Compound  Symmetry  Case  Functional  Remark  Result  experiment
LiCu3TiTe4 (lithium copper titanium telluride)  P-43m, no. 215  neutral Cu monovacancy (V(Cu)), 36-atom supercell  SCAN+rVV10  -  theoretical widest gap near the Fermi level 1.110 eV; theoretical gap between filled and empty levels 0.000 eV  undoped LiCu3TiTe4 (P-43m): band gap 1.34 eV (powder, diffuse reflectance)
In5Ga3As8  Pm  -  HSE06  -  theoretical widest gap near the Fermi level 0.546 eV; theoretical gap between filled and empty levels 0.546 eV  -
Ca2MnBr6  -  neutral Ca vacancy in a sheet, 27-atom cell  HSE12s  -  theoretical widest gap near the Fermi level 3.314 eV; theoretical gap between filled and empty levels 1.061 eV; net spin moment of the cell 13 μB; largest spin moment on one atom 4.617 μB  -
NaSr2TlCl6 (sodium strontium thallium chloride)  R3, no. 146  Sc replacing Sr (Sc(Sr)) (site 2 of 2), 1 out of 8  PBEsol  -  theoretical widest gap near the Fermi level 4.117 eV; theoretical gap between filled and empty levels 0.000 eV  -
Ga4Al4Te3Se5  P3m1, no. 156  -  PBEsol+D3  -  theoretical widest gap near the Fermi level 0.663 eV; theoretical gap between filled and empty levels 0.663 eV  -
ordered Sc0.625In0.375N  Amm2, no. 38  neutral Sc monovacancy (V(Sc)) (site 3 of 3), 32-atom supercell  r2SCAN0  doubtful: the cells may be in different spin or electronic states, so their differences needn't come from the stated change  theoretical widest gap near the Fermi level 2.297 eV; net spin moment of the cell 1 μB; largest spin moment on one atom 0.357 μB  -
AgNCO  P21/m, no. 11  neutral antisite C on the N sublattice (C(N)), 32-atom supercell  GW (G0W0@r2SCAN)  -  theoretical widest gap near the Fermi level 1.829 eV; theoretical gap between filled and empty levels 1.782 eV  -
CsRbNa2S2 (cesium rubidium sodium sulfide)  P4mm, no. 99  -  optB88-vdW  -  theoretical widest gap near the Fermi level 2.329 eV; theoretical gap between filled and empty levels 2.329 eV  -
HgZnSTe  I212121, no. 24  neutral Zn monovacancy (V(Zn)), 32-atom supercell  HISS  -  theoretical widest gap near the Fermi level 1.747 eV; theoretical gap between filled and empty levels 1.747 eV  -
Pb3O4 (lead oxide)  P42/mbc, no. 135  As replacing Pb (As(Pb)) (6-fold site), 1 out of 12  HSE06  -  theoretical widest gap near the Fermi level 1.087 eV; theoretical gap between filled and empty levels 0.000 eV  Pb3O4 (P42/mbc): band gap 2.1 eV (n-type)
SrReO3 (strontium rhenium oxide)  C2/m, no. 12  Sb replacing Re (Sb(Re)), 1 out of 6  HSE06  -  theoretical widest gap near the Fermi level 1.849 eV; theoretical gap between filled and empty levels 1.849 eV  -
SnSSe  P3m1  neutral S-on-Sn antisite (site 3 of 4), 36-atom cell  SCAN0  -  theoretical widest gap near the Fermi level 2.261 eV; theoretical gap between filled and empty levels 2.261 eV  SnSSe (alloy, P-3m1): band gap 1.59 eV (nanostructure, diffuse reflectance)